Computed values

formula & symmetry & system & method & remark & result & experimental value \\
\hline
monoclinic PtPdNi$_{2}$Si$_{4}$ & Pm & $\mathrm{Au_{Pt}}$, site fraction 1/4 & PBE & - & N(E) within ~0.4 eV of E$_{F}$ 0.313 states/eV per atom & - \\
trigonal BaNa$_{2}$S$_{2}$ & P$\bar{3}$m1 & (11$\bar{2}$0) surface, slab thickness = 6.8 Å & PBE & - & conduction band minimum below the vacuum level 2.2 eV & - \\
orthorhombic ordered ZnS$_{0.4}$Se$_{0.4}$Te$_{0.2}$ & Imm2 & (100) surface, slab thickness = 6.0 Å & MACE-MPA-0 (machine-learned potential) & - & surface energy per unit area 0.3 J/m2 & - \\
trigonal MgCd$_{2}$Cl$_{6}$ & P$\bar{3}$1m & 2D form, 1 ML & GLLB-SC & doubtful & hole eff. mass (directional harmonic avg.) 1.605 mₑ & - \\
monoclinic ordered Cd$_{0.75}$Zn$_{0.25}$Cl$_{2}$ & C2/m & 2D form, 1 ML & PBE+D3(BJ) & - & IP 7.9 eV & - \\
tetragonal diindium pentatelluride & I4/m & (100) surface, slab thickness = 4.0 Å & PBEsol & - & work function Φ 5.6 eV & - \\
aluminum arsenide & - & (110) surface, slab thickness = 18.1 Å & r²SCAN & - & surface energy per unit area 0.9 J/m2 & - \\
tetragonal ordered In$_{0.5}$Al$_{0.5}$Sb & I$\bar{4}$2d & (110) surface, slab thickness = 9.0 Å & PW91 & - & conduction band minimum below the vacuum level 4.0 eV & - \\
W$_{2}$MoSi$_{6}$ & - & (100)-oriented film, thickness ≈ 12 Å, indexed as {112} in the underlying tetragonal cell, Ge substituted for the outermost Si & PBEsol & - & N(E) within ~0.2 eV of E$_{F}$ 0.364 states/eV per atom & - \\
NbAs & I41md & - & PBEsol & - & length of lattice vector a 3.440 angstrom; c lattice constant 11.60 angstrom & a = 3.45, c = 11.671 Å (single crystal, 295 K, single-crystal X-ray diffraction) \\
rhombohedral ordered In$_{0.5}$Ga$_{0.5}$N & R3m & (11$\bar{2}$0) surface, slab thickness = 8.5 Å & PBE & - & IP 5.2 eV & - \\
rhombohedral PdFe & R$\bar{3}$m & - & PBEsol & - & total magnetic moment per atom 1.6 μ_B/atom & Fe0.5Pd0.5 (alloy, Fm-3m): saturation moment per atom = 1.604 μB \\